Computed values

1. ordered SrMgPtSi1.5Ge0.5 (C2): DFT-r2SCAN calculated energy band gap 0.0 eV
2. Si3GeSn2 (P3m1), under biaxial strain of -1.5% in the (0001) plane: vdW-DF3-opt2 calculated energy band gap 0.0 eV
3. TaNb2C3 (P-6m2): DFT-HSE06 calculated energy band gap 0.0 eV
4. Ca3Al2As4 (C2/c), under biaxial strain of -2.4% in the (010) plane: DSH calculated energy band gap 1.8 eV
5. stannite Cu2ZnGeTe4, +1.5% [100] uniaxial strain, lateral dimensions fixed: HISS calculated energy band gap 0.8 eV
6. Mg2Rh4ZnSi (P4/mmm): PBEsol+DMFT calculated energy band gap 0.0 eV
7. Ag2HgCl2Br2 (C2): PBEsol+D3 calculated energy band gap 1.1 eV
8. ordered Mg0.5Cd0.5Mn2Te3 (P3m1): DFT-PBEsol (remark: not the ground state) calculated energy band gap 0.0 eV
9. Ca2TeCl2 (P-3m1), at the lattice parameters of Sr2TeCl2: DFT-HSE06 calculated energy band gap 3.7 eV
10. HfW2N (P4/nmm): DFT-HSE06 calculated energy band gap 0.0 eV
11. Ti3GaC (Pm-3m): DFT (LDA) calculated energy band gap 0.0 eV
12. ordered La3P2Se0.5S0.5 (C2/m): DFT-HSE06 calculated energy band gap 0.0 eV
13. Ca2MgO3 (Immm): DFT-HSE06 calculated energy band gap 5.8 eV
14. Ti6N (Cmmm): HSE12 calculated energy band gap 0.0 eV
15. ordered Mg0.5Hg0.5O (R-3m), 8 GPa: DFT-r2SCAN calculated energy band gap 2.1 eV
16. Mn2Fe3 (Fmmm): DFT-HSE06 (remark: doubtful: it relaxed to a cell whose proportions differ from the given one's by over 8%) calculated energy band gap 0.0 eV
17. RbAu3Si (R3m): DFT-HSE06 calculated energy band gap 0.3 eV
18. 1T-HfSe2 (P-3m1), +1.6% uniaxial strain along [1-100]: rVV10 calculated energy band gap 0.4 eV; vs lab value: unstrained HfSe2 (1T octahedral layered, P-3m1): band gap 1.13 eV
19. ordered Ga0.25Al0.75P0.75Sb0.25 (Cm), 1 GPa: MN12-SX calculated energy band gap 1.0 eV
20. Rh2Ga2Ge (P-3m1), on the lattice of Co2Ga2Ge: r2SCAN+rVV10 calculated energy band gap 0.0 eV
21. ZnSbAs (P3m1), at the lattice parameters of HgSbAs: optB86b-vdW calculated energy band gap 0.0 eV
22. CdGaAsS (R3m): DFT-HSE06 calculated energy band gap 1.4 eV
23. Hf3NbN3 (R3m): DFT-HSE06 calculated energy band gap 0.0 eV
24. CaCdCu4O6 (Pmm2): WC calculated energy band gap 0.0 eV
25. Ge2Te3 (P-31m): DFT-HSE06 calculated energy band gap 0.0 eV
26. Mg2SSe (R-3m), at 2.5 GPa: DFT-PBEsol calculated energy band gap 2.0 eV
27. Y3AsS2 (P-3m1): DFT-HSE06 calculated energy band gap 0.0 eV
28. Ni3InSn2 (P6/mmm), under biaxial strain of +3% in the (0001) plane: DFT (LDA) calculated energy band gap 0.0 eV
29. La3As2Te (Immm): LAK calculated energy band gap 0.0 eV
30. LiAg2Cu2 (Cmcm): DFT-r2SCAN calculated energy band gap 0.0 eV
31. Cs3O4F (I4/mmm): DFT-HSE06 calculated energy band gap 0.0 eV
32. IrSnTe (P2_1/c), at the lattice parameters of IrSnSe: DFT-PBEsol calculated energy band gap 0.2 eV